DFT results

With GFN1-xTB (tight binding), we obtain for RePt3SSe7 in P3m1 a calculated band gap of 0.00 eV. Calculations on MoReS6 in P4/m (at 2 GPa) with PBE yield a calculated band gap of 0.00 eV. Calculations on Hg3ZnTe4 in P-4m2 (+1.2% isotropic strain within the (001) plane) with HSE06 yield a calculated band gap of 0.26 eV. Calculations on MgCdZn2S4 in Cm with PBEsol yield a calculated band gap of 1.91 eV. Measurements on unstrained HfSe2 (1T octahedral layered, P-3m1) find a band gap of 1.13 eV. With GW (G₀W₀@PBE), we obtain for 1T-HfSe2 (shear strain of +3.6% between the [11-20] and [0001] directions) a calculated band gap of 0.80 eV. Calculations on In2AlN2As in Pm (-1.6% isotropic strain within the (010) plane) with revPBE yield a calculated band gap of 0.00 eV. Calculations on Cd5S3Se2 in R3m (+1.5% [0001] uniaxial strain, lateral dimensions fixed) with PBEsol yield a calculated band gap of 0.51 eV. Experiment gives unstrained HfO2 (phase not stated) a band gap of 5.8 eV (approximate). Calculations on HfO2 in Pca2_1 (-0.75% isotropic strain within the (001) plane) with HSE06 yield a calculated band gap of 6.02 eV. Calculations on SnSiO4 in I4_1md (keeping the GeSiO4 lattice) with r²SCAN0 yield a calculated band gap of 7.69 eV. Experimentally, LaAlO3 (amorphous) has a band gap of 5.6 eV. With GW (G₀W₀@PBE), we obtain for cubic LaAlO3 in Pm-3m a calculated band gap of 4.68 eV. Calculations on Ru3Pt in Imm2 (+0.75% isotropic strain within the (001) plane) with PBE yield a calculated band gap of 0.00 eV. With PBE, we obtain for Si2GeSn in R3m (-1.5% uniaxial strain along [11-20]) a calculated band gap of 0.00 eV. In experiments on WSi2 (hexagonal, P6222), the band gap is 0.4 eV (film, resistivity vs temperature). With HSE06, we obtain for hexagonal WSi2 a calculated band gap of 0.44 eV. Calculations on HfV2GeO8 in P-4m2 with PBEsol yield a calculated band gap of 0.00 eV. With r²SCAN+rVV10, we obtain for MoAlN2 in P4/mmm a calculated band gap of 0.00 eV. Calculations on Hf2ZrSe6 in P-3m1 (+0.8% biaxial strain in the (0001) plane) with HSE06@PBE yield a calculated band gap of 1.00 eV.